* CsLaW₂O₈ (space group C2/c): HSE cell volume per atom 15 Å³/atom
* BaZnBi₂ (space group I4/mmm): r²SCAN cell volume per atom 32 Å³/atom
* Mn₃Fe₉Co (space group P1): r²SCAN cell volume per atom 12 Å³/atom
* half-Heusler MgAgSb: r2SCANh cell volume per atom 23 Å³/atom; vs experiment: MgAgSb (I-4c2): volume 22.27 Å³/atom (diffraction)
* rock-salt YS (space group Fm-3m): r2SCAN+rVV10 cell volume per atom 21 Å³/atom; vs experiment: volume 20.65 Å³/atom (diffraction)
* Zr30N36Cl (space group Cm), no spin: r²SCAN cell volume per atom 13 Å³/atom
* Cs₇YbHg₄Ge₄Te₁₆ (space group P1): HSEsol cell volume per atom 36 Å³/atom
* ordered Mg₀.₂₅Cd₀.₇₅Te (space group P4̄3m): r2SCAN+rVV10 cell volume per atom 34 Å³/atom
* Pd₈Se (space group I4/mmm): r²SCAN cell volume per atom 15 Å³/atom
* Pd₂AgBi (space group Fm3̄m): r²SCAN cell volume per atom 18 Å³/atom
* NaZn4As3 (space group R-3m): r²SCAN cell volume per atom 20 Å³/atom; vs experiment: volume 20.61 Å³/atom (200 K, diffraction)
* ordered CuIn₀.₅Ga₀.₀₆₂₅Al₀.₄₃₇₅SeS (space group P1): r2SCANh cell volume per atom 21 Å³/atom